Computed values

PBEsol+DMFT at 600 K with no U on the anions predicts that β-MnO2 (P42/mnm) (double counting: following, bands: pbesol, kelvin: 600, wavelength: 633) has a gap of the paramagnet in DMFT's optics of 0.9 eV, a reflectance at 633 nm by DMFT of 33 %, an absorption coefficient at 633 nm by DMFT of 16.8 per μm, a photon energy at which an insulator's absorption reaches 5 per μm by DMFT of 1.4 eV and a solar absorptance of an insulator's 200 nm film by DMFT of 70 %. In experiments on MnO2 (P42/mnm), the band gap is 0.26 eV (powder).